compound, symmetry, experiment, theory, theoretical band gap Eg [eV]
PdS2, "P21/c, no. 14", PdS2 (Pbca): band gap 0.7 eV, HSE06, 1.49
GeSe, C2/m, "GeSe (Pnma): band gap 1.0 eV (single crystal, optical absorption)", HSE06, 0.00